In the lab, PdSn4 (Ccce) shows a formation enthalpy of -135 kJ/mol, or -0.2798 eV/atom. PdSn₄ [P4/nbm] was studied in hybrid DFT (HSE06) (remark: doubtful: it includes the strain energy of another functional's geometry), where its heat of formation equals -0.23 eV/atom. Within hybrid DFT (HSE06), the LiScPdGe (110) surface [F-43m] (4.4 Å thick film) is found to have a work function Φ of 3.13 eV.